Formula, Space group, Case, Theory, Remark, Result, observed
YBiAl2O6, I-42m, -, rVV10+U, -, average electron effective mass 0.31 m_0, -
CaSrSn2O6, P4/mmm, -, DFT (PBEsol), -, average volume per atom 13.2 Å3/atom, -
ReSSe, R3m, -, PBE+D3(BJ), -, average volume per atom 17.8 Å3/atom, -
cubic CsPbF3, Pm-3m, -, r2SCAN meta-GGA, -, average volume per atom 22.1 Å3/atom, volume = 21.77 Å³/atom (diffraction)
InAuS3, Cc, (001) plane strained biaxially by -1.5%, DFT (PBEsol), -, E_strained − E_unstrained 2.160 meV/atom; avg. in-plane stress (+ = tension) -0.803 GPa, -
Mo2SSe2Te, P3m1, (0001) plane strained biaxially by +1.5%, GW (G₀W₀@PBE), doubtful, theoretical electronic band gap 1.49 eV, -
FeCo3, P-6m2, -, DFT (PBE), -, intraband plasma frequency ω_p (E ∥ c) 4.930 eV; direction-averaged ρλ 7.713 10⁻¹⁶ Ω m²; product of resistivity and electron mean free path in the ab plane 7.154 10⁻¹⁶ Ω m²; ρλ along the c-axis 9.143 10⁻¹⁶ Ω m², -
In6Se7, P21/m, at p = 1.5 GPa, DFT (PBEsol), -, theoretical electronic band gap 0.00 eV, "In6Se7 (P21/m) at ambient pressure: band gap = 0.73 eV (300 K, microtransmittance)"
CoPtSi2, P21, -, PET-OMat-S (machine-learned potential), -, lowest Γ-point phonon frequency excluding acoustic modes (imaginary reported as negative) 78.06 cm^-1, -
In3PAs2, Imm2, -, PBEsol+D3(BJ), -, θ_D from the mean sound velocity 254.0 K, -
ordered Mg0.5Zn0.5O, P3m1, (11-20) plane strained biaxially by +2%, DFT-LDA, -, lowest Γ-point phonon frequency excluding acoustic modes (imaginary reported as negative) 119.6 cm^-1, -
Eu2Sr3Sn2P6, Pbam, -, PBE+U, -, formation energy from the elements -0.87 eV/atom, -
alpha-silicon nitride, -, (0001) plane strained biaxially by -0.5%, PET-OMat-S (machine-learned potential), -, E_strained − E_unstrained 0.799 meV/atom; avg. in-plane stress (+ = tension) -2.380 GPa, -
CaTaO3, Pm-3m, on the lattice of SrTaO3, DFT (PBEsol), -, avg. NN distance r_NN 2.178 Å; average distance from the Ca site to its 12 nearest neighbors 2.845 Å, -
Mn2SbPSe6, R3, +2.4% biaxial strain in the (0001) plane, rVV10, -, net magnetic moment μ 0.80 μB per atom, -
defect chalcopyrite cadmium gallium telluride, -, -, DFT (PBEsol), doubtful, average high-frequency dielectric constant 10.61; polarization-averaged long-wavelength refractive index 3.257, refractive index = 3 (spectroscopic ellipsometry)
ordered Mg0.5Hg0.5Se, R3m, (0001) plane strained biaxially by -0.8%, MACE-MPA-0 (machine-learned potential), -, average volume per atom 28.8 Å3/atom, -
CoZn2V2O8, C2/c, -, PBE+U, -, net magnetic moment μ 0.23 μB per atom, -
BiRuO3, R3m, -, MACE-MPA-0 (machine-learned potential), -, lowest Γ-point phonon frequency excluding acoustic modes (imaginary reported as negative) 80.33 cm^-1, -
sodium antimonide, Pmm2, at p = 2 GPa, r2SCAN meta-GGA, doubtful, density of electronic states g(E) within roughly 0.2 eV on either side of the Fermi level 0.190 states/eV per atom; Fermi velocity averaged over the Fermi surface 7.521 10⁵ m/s, -
trigonal Te, P3121, +1.5% biaxial strain in the (0001) plane, SevenNet-l3i5+D3(BJ) (machine-learned potential), -, lowest Γ-point phonon frequency excluding acoustic modes (imaginary reported as negative) 56.42 cm^-1, -
VPt2Te6, C2/m, -, PBE+D3(BJ), -, density 9.044 g cm⁻³; avg. NN distance r_NN 2.698 Å; cell length a 20.83 Å; cell length b 3.939 Å; unit-cell edge length c 5.401 Å; conventional unit cell angle β 90.42 deg, -
WVO4, Cmmm, -, revTPSS, doubtful: it includes the strain energy of another functional's geometry, formation energy from the elements -2.07 eV/atom, -
wurtzite SiGe, P63mc, "-2.4% biaxial strain in the (0001) plane, other dimensions held", Tersoff (force field), -, E_strained − E_unstrained 17.32 meV/atom; avg. in-plane stress (+ = tension) -5.769 GPa, -